DFT results

GGA-PBEsol gives NbTi3Si3Ge (Pm) (+2% uniaxial strain along [100]) a lattice constant a of 4.495 Å, a cell length b of 3.569 Å, a lattice parameter c of 7.490 Å, a density of 5.437 g/cm3, a mean nearest-neighbour (NN) spacing of 2.566 Å and a shortest bond length from Ti to its first coordination sphere of 2.512 Å.
GGA-PBE gives CaPbSn2O6 (Amm2) a density of 7.065 g/cm3, a mean nearest-neighbour (NN) spacing of 2.155 Å, a lattice constant a of 4.145 Å, a cell length b of 8.103 Å, a lattice parameter c of 8.127 Å and a ⟨d⟩ from the Ca site to its 4 NNs of 2.552 Å.
MACE-MPA-0+D3(BJ) (machine-learned potential) gives SrSc$_2$B$_2$O$_7$ (R32) a VRH shear modulus G of 17.57 GPa, a VRH Young's modulus of 48.79 GPa, a C11 of 103.8 GPa, a C12 of 50.00 GPa, a C13 of 51.72 GPa and a C33 of 153.3 GPa.
GGA-PBEsol predicts that NbCr$_4$C$_5$ (R$\bar{3}$m) has a lattice constant a of 2.956 Å, a lattice parameter c of 35.21 Å, a density of 6.751 g/cm3 and a mean nearest-neighbour (NN) spacing of 2.045 Å.
GGA-PBEsol gives Ga$_5$AlN$_4$P$_2$ (P3m1) (-4.5% biaxial strain in the (0001) plane, other dimensions held) a density of states N(E) averaged over approximately E$_F$ ± 0.4 eV of 0.102 states/eV per atom.
GGA-PBE gives In$_4$Te$_2$SeS (Cm) a hole eff. mass (directional harmonic avg.) of 0.311 mₑ.
r²SCAN predicts that V$_3$Sb$_2$ (R$\bar{3}$m) (+2% biaxial strain in the (0001) plane) has an atomic volume of 18.3 Å³/atom.
PET-OMAD-S (machine-learned potential) predicts that ordered Sn$_{0.25}$Si$_{0.25}$Ge$_{0.5}$ (Cm) (-3% biaxial strain in the (100) plane) has an energy relative to the unstrained structure of 16.49 meV/atom and a half-trace of the in-plane stress tensor (compression negative) of -3.558 GPa.
GGA-PBE gives cubic ZnS (remark: without LO-TO splitting) an ω$_{max}$(Γ) of 264 1/cm. In experiments on it, the highest zone-centre phonon is 278 cm⁻¹ (at 16 K, by Raman scattering).
GGA-PBE gives CdAl (R$\bar{3}$m) an atomic volume of 20.1 Å³/atom.
PET-OMat-S (machine-learned potential) gives ordered Cd$_{0.875}$Hg$_{0.125}$Se (P3m1) a lowest zone-center optical phonon frequency (negative if imaginary) of 16.33 1/cm.
r²SCAN gives Sn$_7$C (P$\bar{4}$3m) (-3% biaxial strain in the (001) plane) an atomic volume of 29.0 Å³/atom.